formula  symmetry  system  functional  result  experimental value
NbWMo2S8  Imm2  -0.5% biaxial strain in the (010) plane  r2SCAN+SOC  DOS near EF (about ±0.4 eV) 0.210 states/eV per atom  -
hexagonal Zn4KPO3  P-6m2  -  DFT-PBEsol  theoretical minimum direct band gap 0.379 eV  -
monoclinic ZnCd3S4  Pm  -0.5% (001) biaxial strain  DFT-PBEsol  hole effective mass mh* harmonically averaged over directions 0.312 m₀; total energy per atom referenced to zero strain 0.544 meV/atom; avg. in-plane stress (+ = tension) -0.548 GPa  -
tetragonal NiCo4Si10  I4/mmm  -  PET-OMat-S (machine-learned potential)  elastic constant C44 81.03 GPa; Poisson's ratio νH in the Hill approximation 0.325; longitudinal sound speed in the polycrystalline material 7.156 km s⁻¹; transverse wave speed cT in a polycrystalline solid 3.645 km s⁻¹; θD from the mean sound velocity 519.2 K  -
rhombohedral Zn7S2Se5  R3m  ε_[0001] = +1.5%, uniaxial  DFT-PBE  unit cell dimension a 3.984 Å; c-axis length 69.60 Å; theoretical density 4.772 g/cm3; average nearest-neighbour interatomic distance 2.438 Å; distance from zinc to the closest atom in its first coordination shell 2.375 Å; longest Zn–neighbour distance in the first coordination sphere 2.505 Å  -
Mn2ZrSnO6  R3  -  DFT-PBE  highest spin magnetic moment among all atomic sites 4.378 μB  -
tetragonal Ag2BaAs2  I4/mmm  ε_[100] = +4.5%, uniaxial  DFT-PBEsol  average volume per atom 23.1 Å^3/atom  unstrained Ag2BaAs2 (I4/mmm): volume = 23.02 Å³/atom (295 K, diffraction)
orthorhombic Al4ZnNiMn2  Pmmm  -4.5% biaxial strain in (001), no Poisson relaxation  DFT-PBE  average nearest-neighbour interatomic distance 2.522 Å; distance from manganese to the closest atom in its first coordination shell 2.501 Å; longest Mn–neighbour distance in the first coordination sphere 2.682 Å  -
monoclinic PdPt3GeSi3  Pm  +3% biaxial strain in (100), no Poisson relaxation  DFT (r2SCAN)  theoretical electronic band gap 0.00 eV  -
tetragonal HfTiCN  P4/mmm  -  DFT-PBE  DOS near EF (about ±0.2 eV) 0.293 states/eV per atom; average vF 6.701 10⁵ m/s; shear modulus (VRH average) 190.2 GPa; aggregate Young's modulus Y (VRH) 458.0 GPa; elastic constant C11 525.2 GPa; elastic constant C12 165.3 GPa  -
tetragonal Ni2YSi2  I4/mmm  -  DFT-PBEsol  DOS near EF (about ±0.2 eV) 0.606 states/eV per atom; free-carrier plasma energy averaged over all directions 5.037 eV; bare in-plane plasma frequency ωp,ab 4.516 eV; ħω_p,c 5.943 eV; direction-averaged ρλ 9.724 10⁻¹⁶ Ω m²; basal-plane resistivity scaling figure of merit (ρ0λ) 11.36 10⁻¹⁶ Ω m²  -
monoclinic VTa3S10  Pm  -  DFT-PBE  hole effective mass mh* harmonically averaged over directions 1.590 m₀  -